First-principles data

compound & symmetry & case & method & volume per atom [Å³/atom] & measured \\
\hline
hexagonal C2SiTa & P63mc, #186 & pressure: 12 GPa & r2SCAN & 11.7 & - \\
trigonal C4PtSnTa4 & P3m1, #156 & - & LAK & 16.3 & - \\
hexagonal AsW & P63mc, #186 & - & PBEsol & 16.9 & - \\
rhombohedral CoCs2F6Na & R-3m, #166 & - & PBEsol & 16.8 & - \\
2H-WTe2 & P63/mmc & - & LDA & 23.9 & - \\
rhombohedral AuInO4Zn & R3m, #160 & - & MACE-MPA-0 (machine-learned potential) & 13.6 & - \\
infinite-layer FeO2Sr & P4/mmm, #123 & spin polarisation off & optB88-vdW & 12.9 & FeO2Sr (P4/mmm): volume 13.84 Å³/atom (diffraction) \\
IrNiSi4 & R-3m & - & PBE & 14.5 & - \\
tetragonal InTe & I4/mcm, #140 & - & PET-MAD-S 1.6 (machine-learned potential) & 33.2 & InTe (Fm-3m): volume 29.22 Å³/atom (diffraction) \\
trigonal ordered MoS1.5Se0.5 & P3m1, #156 & uniaxial strain ∥ [1-100]: -1% & MACE-MPA-0+D3(BJ) (machine-learned potential) & 18.2 & - \\
trigonal Co2NiSi6 & P-3m1, #164 & - & PET-OMat-S (machine-learned potential) & 12.9 & - \\
Cs2SnI6 & Fm-3m & -2% uniaxial strain along [111] & WC & 40.4 & unstrained Cs2SnI6 (Fm-3m): volume 43.67 Å³/atom (293 K, diffraction) \\
trigonal CdCuGaO3 & P3m1, #156 & - & MACE-MPA-0 (machine-learned potential) & 11.5 & - \\
hexagonal AlN & P63/mmc, #194 & pressure: 3 GPa & rev-vdW-DF2 & 14.0 & AlN (P63mc) at ambient pressure: volume 10.43 Å³/atom (diffraction) \\
trigonal N2WZr & P-3m1, #164 & - & PBEsol & 10.9 & - \\
rhombohedral ordered InAs0.5Sb0.5 & R3m, #160 & - & PET-MAD-S 1.6 (machine-learned potential) & 31.6 & - \\